Computed values

Crystal, Space group, Case, Theory, Result, measured
CsCrSO6, P312, spins parallel, DFT (PBEsol), V/N 14 Å³/atom, -
Li2Au2SeS, C2/m, +1% biaxial strain in the (010) plane, HSE06 hybrid DFT, V/N 24 Å³/atom, -
tetragonal SrLa3Mg4, P4/mmm, -, HSE06 hybrid DFT, calculated electronic band gap 0.0 eV, -
tetragonal CdIn5Zn2, I4/mmm, -, DFT (PBEsol), V/N 22 Å³/atom, -
trigonal W2NbSe4Te2, P3m1, -, HSE06 hybrid DFT, DOS within ~0.2 eV of E_F 0.413 states/eV per atom, -
rhombohedral MgHf2C, R3m, -, HSE06 hybrid DFT, heat of formation -0.5 eV per atom, -
trigonal V2C (vanadium hemicarbide), P-3m1, -, TPSS, V/N 11 Å³/atom, V2C (Pbcn): volume 10.99 Å³/atom (diffraction)
Be3Zn4S5Se2, R3m, +2.25% shear strain between [1-100] and [0001], DFT (PBEsol), hole effective mass (harmonic mean over directions) 0.476 m_e; strain energy 0.985 meV/atom; shear stress σ_s 0.786 GPa, -